Computed values

Formula & Symmetry & System & Method & Remark & Result & expt. \\
\hline
antiperovskite Co3CuN & - & - & LAK & - & total magnetic moment per atom 1.04 Bohr magnetons per atom & - \\
Ga7N2P2As3 & R3m & +1.5% biaxial strain in the (0001) plane & SCAN+rVV10 & - & atomic volume 19.0 Å^3/atom & - \\
CsGeSbI6 & P312 & - & mTASK & - & theoretical energy band gap 3.28 eV & - \\
ZrVBi intermetallic & I4/mmm & - & SevenNet-l3i5 (machine-learned potential) & - & lowest zone-centre optic mode frequency (negative when imaginary) 50.15 cm⁻¹ & - \\
Ba2ZrSnO6 & Fm-3m & - & HSE06 hybrid DFT & - & theoretical energy band gap 5.94 eV & BaZr0.5Sn0.5O3 (alloy, Pm-3m): band gap = 4.2 eV (UV-vis diffuse reflectance at room temperature) \\
GeAs2S4 & R-3m & - & r2SCAN+rVV10 & - & crystallographic density Dx 4.147 g cm⁻³; average nearest-neighbor distance ⟨dNN⟩ 2.553 angstrom; lattice parameter along the a axis 3.655 angstrom; lattice parameter c 36.41 angstrom; average distance from the As site to its 6 nearest neighbors 2.599 angstrom & - \\
Sc2GeTe & R3m & - & r2SCAN meta-GGA & - & crystallographic density Dx 5.097 g cm⁻³; average nearest-neighbor distance ⟨dNN⟩ 2.794 angstrom; lattice parameter along the a axis 4.005 angstrom; lattice parameter c 20.41 angstrom; shortest interatomic distance involving Sc 2.705 angstrom & - \\
ordered Na0.5Li0.5CuBr2 & I222 & - & DFT-LDA & doubtful: it includes the strain energy of another functional's geometry & enthalpy of formation -1.00 eV/atom & - \\
MgCd2S2Se & I-4m2 & - & r2SCAN0 & - & theoretical energy band gap 3.34 eV & - \\
TiRhCuSn intermetallic & F-43m & - & PET-OMat-S (machine-learned potential) & - & atomic volume 15.7 Å^3/atom & - \\
cesium zinc arsenide (CsZnAs) & C2/m & - & r2SCAN+D3(BJ) & - & lowest zone-centre optic mode frequency (negative when imaginary) 35.87 cm⁻¹; mean high-frequency relative permittivity 6.405; directionally averaged long-wavelength refractive index 2.531 & - \\
titanium aluminum nitride (TiAlN2) & P4/mmm & - & r2SCAN meta-GGA & - & bulk modulus B0 279 GPa & - \\
Ba4SbI4Cl & Immm & - & HSE06 hybrid DFT & - & enthalpy of formation -1.99 eV/atom & - \\
beryllium mercury sulfide (BeHg3S4) & P-43m & - & PET-OMat-S (machine-learned potential) & - & bulk modulus B0 57 GPa & - \\
ordered CdGe0.5Si0.5As2 & I-4 & - & DFT (PBEsol) & without LO-TO splitting & highest-frequency Γ mode without LO–TO splitting 371 cm⁻¹ & - \\
BaPtZn intermetallic & P-6m2 & - & DFT (PBEsol) & without LO-TO splitting & highest-frequency Γ mode without LO–TO splitting 184 cm⁻¹ & - \\
BAl2PAs2 & Immm & - & DFT (PBEsol) & - & bulk modulus B0 95 GPa & - \\
Cs3RbBr4 & Cmmm & +3% uniaxial strain along [001] & r2SCAN meta-GGA & - & lowest zone-centre optic mode frequency (negative when imaginary) 22.75 cm⁻¹; mean high-frequency relative permittivity 2.429; directionally averaged long-wavelength refractive index 1.559 & - \\
Nb7Au intermetallic & P4/mmm & P = 16 GPa & DFT (PBEsol) & without LO-TO splitting & highest-frequency Γ mode without LO–TO splitting 273 cm⁻¹ & - \\
tetragonal SrRuO3 & I4/mcm & (110) in-plane biaxial strain of +1%, no out-of-plane cell relaxation & DFT (PBEsol) & - & total magnetic moment per atom 0.34 Bohr magnetons per atom & unstrained SrRuO3 (orthorhombic): saturation moment per atom = 0.28 μB (low temperature) \\
PdCuZn2 & Fm-3m & on the lattice of PdCuAl2 & r2SCAN meta-GGA & - & theoretical energy band gap 0.00 eV & - \\
lanthanum lutetium scandium oxide (La6LuScO2) & Fm-3m & (001) in-plane biaxial strain of +1%, no out-of-plane cell relaxation & r2SCAN meta-GGA & - & DOS near EF (about ±0.2 eV) 0.847 states/eV per atom; strain-induced change in total energy 2.129 meV/atom; half-trace of the in-plane stress tensor (compression negative) 1.223 GPa & - \\
cesium gold bromide (Cs3AuBr2) & I4/mmm & - & mBEEF & - & theoretical energy band gap 3.24 eV & - \\
Bi4As2Se3O & Cm & - & HSE06 hybrid DFT & - & theoretical minimum vertical band gap 0.785 eV & - \\